Computed values

compound & space group & system & measured & method & remark & result \\
\hline
Pt4Ni2GeSi2 & Pm & As substituting for Si (site 2 of 2), 1 in 8 & - & DFT-PBEsol & - & energy of substitution 1.72 eV \\
Si$_4$CGe$_3$ & No. 156 & - & - & DFT-PBEsol & - & density of states N(E) averaged over approximately E$_F$ ± 0.2 eV 0.145 states/eV per atom \\
TiAlScO$_5$ & No. 36 & nitrogen-on-oxygen substitution (site 4 of 5), site fraction 1/30 & - & DFT-PBEsol & - & total spin moment m$_s$ of the cell 1 μ_B; maximum local spin moment 0.542 μ_B \\
TaLi$_3$O$_4$ & No. 31 & - & TaLi3O4 (C2/c): volume 9.43 Å³/atom (293 K, diffraction) & SevenNet-l3i5 (machine-learned potential) & - & V/N 11.8 Å^3/atom \\
CaLu2O4 & Cmcm & - & - & DFT-r2SCAN & - & electron effective mass 0.71 m₀ \\
GaAuZr & No. 186 & - & - & r2SCAN+SOC & doubtful: it includes the strain energy of another functional's geometry & formation enthalpy -0.73 eV/atom \\
TiIrCoAl & F-43m & Fe substituting for Ir, 1 in 8 & - & BEEF-vdW & doubtful: it includes the strain energy of another functional's geometry & energy of substitution 1.04 eV \\
Fe$_2$BaSe$_4$ & No. 87 & - & - & LAK & not the ground state; doubtful & density of states N(E) averaged over approximately E$_F$ ± 0.4 eV 0.866 states/eV per atom \\
InSb$_3$Te$_6$ & No. 6 & - & - & r2SCAN+D3(BJ) & - & V/N 32.4 Å^3/atom \\
Ti3Fe2Pd & P4/mmm & - & - & MACE-MPA-0 (machine-learned potential) & - & V/N 13.9 Å^3/atom \\
Au$_5$Ta & No. 123 & (110)-oriented surface, 6.2 Å thick & - & r2SCAN+SOC & doubtful: it includes the strain energy of another functional's geometry & surface energy γ 1.41 J m-2 \\
YAgAl2 & C2/m & neutral Al vacancy, 36-atom cell, from the pure elements & - & PET-MAD-S 1.6 (machine-learned potential) & - & formation energy 1.74 eV \\